{"compound": "Ba2IrN6", "space_group": "Fm-3m", "method": "DFT-PBEsol", "calculated band gap Eg [eV]": 0.0}
{"compound": "Sr3CaO4", "space_group": "Pm-3m", "method": "HSE03", "calculated band gap Eg [eV]": 4.6}
{"compound": "vanadium carbide (VC)", "space_group": "P6₃/mmc", "system": "initial structure: wurtzite", "method": "MS1", "calculated band gap Eg [eV]": 0.0, "measured": "VC (NaCl type, Fm-3m): band gap = 0 eV (a metal, no gap)"}
{"compound": "Pd₅AuSn₃", "space_group": "P6₃/mcm", "system": "7.5 GPa", "method": "DFT-HSE06", "calculated band gap Eg [eV]": 0.0}
{"compound": "BaTeF₆", "space_group": "C2", "method": "DFT-HSE06", "calculated band gap Eg [eV]": 6.0}
{"compound": "UCo5Si3", "space_group": "P4/mmm", "system": "+2.25% biaxial strain in the (001) plane, other dimensions held", "method": "HISS", "calculated band gap Eg [eV]": 0.0}
{"compound": "lithium thioantimonate (Li₃SbS₄)", "space_group": "I4/mmm", "system": "4.5 GPa", "method": "DFT-PBEsol", "calculated band gap Eg [eV]": 0.0}
{"compound": "Ag2CuNTe4", "space_group": "P-421m", "method": "HSEsol", "calculated band gap Eg [eV]": 0.0}
{"compound": "Ag₇AuCd₂Sb", "space_group": "Cm", "method": "DFT-HSE06", "calculated band gap Eg [eV]": 0.0}
{"compound": "RbGaAsH", "space_group": "P6₃mc", "method": "DFT-PBEsol", "calculated band gap Eg [eV]": 0.9}
{"compound": "AuCd₂SnBi", "space_group": "P3m1", "method": "DFT-r2SCAN", "calculated band gap Eg [eV]": 0.0}
{"compound": "ordered Mg₀.₂₅Zn₀.₇₅Se", "space_group": "P-4m2", "method": "DFT-r2SCAN", "calculated band gap Eg [eV]": 2.2}
{"compound": "Ge₂Sb₂Se₅", "space_group": "Cm", "system": "+1.5% [100] uniaxial strain", "method": "DFT-r2SCAN", "remark": "doubtful: the cells may differ in a second way, such as a distortion that only some of them made, so their differences needn't come from the stated change", "calculated band gap Eg [eV]": 0.2}
{"compound": "ZrPd", "space_group": "P4/nmm", "system": "on the lattice of NbPd", "method": "DFT-r2SCAN", "calculated band gap Eg [eV]": 0.0}
{"compound": "FeNiCu₂", "space_group": "I-4m2", "method": "TASK", "calculated band gap Eg [eV]": 0.0}
{"compound": "Zr₄SiN₅", "space_group": "R-3m", "method": "LDA (VWN)", "calculated band gap Eg [eV]": 0.0}
{"compound": "Co4Pd5In", "space_group": "P4/mmm", "method": "DFT-r2SCAN", "calculated band gap Eg [eV]": 0.0}
{"compound": "cadmium gallate (CdGa₂O₄)", "space_group": "P-42m", "method": "DD-r²SCANH", "calculated band gap Eg [eV]": 4.1, "measured": "CdGa2O4 (Fd-3m): band gap = 3.5 eV (powder, diffuse reflectance)"}
{"compound": "HfNbCrN₃", "space_group": "C2/m", "method": "HSE12s", "remark": "not the ground state", "calculated band gap Eg [eV]": 0.0}
{"compound": "MnPt₂Ni₃", "space_group": "Pmmm", "system": "12 GPa", "method": "PBEsol+DMFT", "calculated band gap Eg [eV]": 0.0}
{"compound": "ordered RuPSe₀.₅S₀.₅", "space_group": "P-1", "system": "P-1 chemical order, 64% hetero-pairs", "method": "OFR2", "calculated band gap Eg [eV]": 0.5}
{"compound": "gamma-nickel orthosilicate", "system": "-1.5% [111] uniaxial strain", "method": "r²SCANh", "calculated band gap Eg [eV]": 3.9}
{"compound": "W₂MoSe₆", "space_group": "P-6m2", "method": "HSE06+D3", "calculated band gap Eg [eV]": 1.6}
{"compound": "EuAgTeF", "space_group": "P4/nmm", "method": "DFT-HSE06", "calculated band gap Eg [eV]": 1.9}
{"compound": "Hg₂CdSTe₂", "space_group": "I-4m2", "method": "HSE12", "calculated band gap Eg [eV]": 0.8}
{"compound": "Y₂RuZnC", "space_group": "P4/mmm", "system": "+1% (100) biaxial strain", "method": "optPBE-vdW", "calculated band gap Eg [eV]": 0.0}
{"compound": "Sn₃Ge₂Si₇", "space_group": "P3m1", "method": "DFT-r2SCAN", "calculated band gap Eg [eV]": 0.3}
{"compound": "RbKCdTe", "space_group": "F-43m", "method": "RS-DDH", "calculated band gap Eg [eV]": 2.1}
{"compound": "bismuth(III) oxide (Bi₂O₃)", "space_group": "P31c", "method": "DSH", "calculated band gap Eg [eV]": 2.7, "measured": "Bi2O3 (phase not stated): band gap = 2.8 eV (300 K, direct)"}
{"compound": "CuInC4N4", "space_group": "P-43m", "method": "DFT-PBEsol", "calculated band gap Eg [eV]": 3.3}
{"compound": "AlAsSSe₃", "space_group": "P1", "system": "+1.6% uniaxial deformation along [010], cell otherwise fixed", "method": "DFT-PBEsol", "calculated band gap Eg [eV]": 0.6}
{"compound": "Ti2Ta2Ru2Co3Ni3", "space_group": "P1", "method": "DFT-r2SCAN", "calculated band gap Eg [eV]": 0.0}